Computed values

- Ba<sub>4</sub>Ru<sub>3</sub>O<sub>10</sub> (No. 64): DFT (r2SCAN) bulk modulus 108 GPa [measured: bulk modulus 113.3 GPa (X-ray diffraction to 5.4 GPa)]
- ZnCr2O4 (Fd-3m): rev-vdW-DF2 bulk modulus 186 GPa [measured: bulk modulus 183.1 GPa (spinel)]
- MgAl<sub>2</sub>O<sub>4</sub> spinel (No. 227): PBE+D3 highest Γ phonon frequency (with NAC) 831 1/cm
- A15 Cr<sub>3</sub>Ir: DFT (r2SCAN) ΔH<sub>f</sub> 0.0 eV/atom
- CaBi<sub>2</sub> (No. 63): revTPSS sound velocity, longitudinal 2.91 km s⁻¹, transverse acoustic velocity 1.61 km s⁻¹, Debye characteristic temperature 170 K [measured: Debye temperature 157 K (orthorhombic ZrSi2 type, single crystal, calorimetric, low-temperature specific heat in 500 Oe)]
- scheelite-type NaIO<sub>4</sub>: DFT-PBEsol volume 14 A^3/atom [measured: volume 14.18 Å³/atom (diffraction)]
- SmBiW2O9 (Pnma): HSE06, corrected for spin-orbit coupling ΔH<sub>f</sub> -2.3 eV/atom
- rock-salt PbSe (Fm-3m): r²SCAN+D3 bulk modulus 54 GPa [measured: bulk modulus 47.9 GPa (rock salt, 298 K, high-pressure neutron powder diffraction)]
- Gd4GaSbS9 (Aea2): optB88-vdW ΔH<sub>f</sub> -1.7 eV/atom
- Ba<sub>5</sub>(BO<sub>3</sub>)<sub>3</sub>F (No. 62): SCAN ΔH<sub>f</sub> -3.2 eV/atom
- wurtzite InN (P63mc): optB88-vdW cell parameter a 3.570 Å, cell length c 5.780 Å [measured: a = 3.548 Å (hexagonal)]
- iridarsenite (IrAs<sub>2</sub>) (No. 14): r²SCANh volume 17 A^3/atom [measured: volume 17.34 Å³/atom (diffraction)]
- Li<sub>2</sub>MoO<sub>4</sub> (No. 148): r²SCANh Debye characteristic temperature 347 K
- Mn<sub>2</sub>SiO<sub>4</sub> (No. 62): PBE0 theoretical E<sub>g</sub> 4.5 eV
- MgB<sub>4</sub> (No. 62): BEEF-vdW ΔH<sub>f</sub> -0.1 eV/atom [measured: formation enthalpy -73.67 kJ/mol (calorimetry)]
- Mn<sub>2</sub>Al<sub>3</sub>Si<sub>3</sub>O<sub>11</sub>(OH)<sub>3</sub> (No. 11): PBEsol, at 300 K with vibrations, on the crystal relaxed again in that volume 9 A^3/atom [measured: volume 9.33 Å³/atom (diffraction)]
- CdSiP<sub>2</sub> chalcopyrite, with r2SCAN cell and atomic positions: HSE06 with spin-orbit coupling theoretical smallest direct band-gap energy E<sub>g</sub>,dir 2.00 eV [measured: smallest direct gap 2.75 eV (chalcopyrite, 300 K, electroreflectance)]
- LaAgSb<sub>2</sub> (No. 129): PBE0 cell parameter a 4.386 Å, cell length c 11.041 Å [measured: a = 4.394, c = 10.868 Å (tetragonal layered, single crystal, 240 K, single-crystal X-ray diffraction)]
- C14 YOs<sub>2</sub>: PBE0 cell parameter a 5.225 Å, cell length c 8.986 Å [measured: a = 5.307, c = 8.786 Å (MgZn2 type (C14))]
- BaB<sub>6</sub> (No. 221): HSEsol ΔH<sub>f</sub> -0.5 eV/atom [measured: formation enthalpy -79.6 kcal/mol, or -0.493 eV/atom (298 K)]
- YAH (YAlO<sub>3</sub>): vdW-DF-cx ΔH<sub>f</sub> -3.4 eV/atom [measured: YAlO3 (perovskite, Pnma): formation enthalpy -1813.4 kJ/mol (298 K)]
- beta-FeB: DFT-PBEsol cell parameter a 5.314 Å, unit-cell parameter b 2.936 Å, cell length c 3.953 Å [measured: a = 5.501, b = 2.948, c = 4.06 Å (powder X-ray diffraction, on the paper's own axes)]
- alpha-Ti<sub>3</sub>SiC<sub>2</sub>: LAK magnetization M 0.0 μB/atom
- FeGe<sub>2</sub> (No. 140): revPBE ΔH<sub>f</sub> 0.0 eV/atom
- ordered Ba<sub>0.5</sub>Sr<sub>0.5</sub>TiO<sub>3</sub> (No. 225): r²SCANh ΔH<sub>f</sub> -3.4 eV/atom
- alunite (KAl<sub>3</sub>(SO<sub>4</sub>)<sub>2</sub>(OH)<sub>6</sub>): DFT (LDA) ΔH<sub>f</sub> -2.2 eV/atom [measured: formation enthalpy -5170 kJ/mol (alunite, 298 K)]
- cubic BAs: revPBE+D3 second-order elastic constant C<sub>33</sub> 282 GPa, second-order elastic constant C<sub>44</sub> 158 GPa, second-order elastic constant C<sub>66</sub> 158 GPa [measured: C44 149 GPa (zinc blende, single crystal, 300 K, picosecond ultrasonics with literature bulk modulus)]
- γ-CuBr (No. 216): HSE06+D3 second-order elastic constant C<sub>33</sub> 57.7 GPa, second-order elastic constant C<sub>44</sub> 15.9 GPa, second-order elastic constant C<sub>66</sub> 15.9 GPa [measured: C44 14.7 GPa]
- β-SrCN<sub>2</sub> (No. 166): r²SCAN+D3 volume 17 A^3/atom [measured: volume 17.12 Å³/atom (293 K, diffraction)]
- spinel CdFe<sub>2</sub>O<sub>4</sub>: r²SCAN+D3 cell parameter a 8.689 Å [measured: a = 8.69 Å (cF56)]
- half-Heusler HfPtSn: PET-OMATPES (a learned potential that was trained on r²SCAN), at its own relaxed structure and not DFT's ΔH<sub>f</sub> -1.1 eV/atom
- B2 HoRh: revPBE+D3 volume 19 A^3/atom [measured: volume 19.26 Å³/atom (diffraction)]